First-principles data

| formula | space group | case | method | calculated band gap [eV] | experiment |
|---|---|---|---|---|---|
| beta-CuCNS | P6_3mc | ε_biax = +1% in the (10-10) plane, all other strains zero | LDA | 2.0 | unstrained CuCNS (P63mc): band gap = 3.6 eV |
| rhombohedral YAlO3 (yttrium orthoaluminate) | R-3c | under biaxial strain of +1.2% in the (0001) plane | HSE06 | 6.7 | - |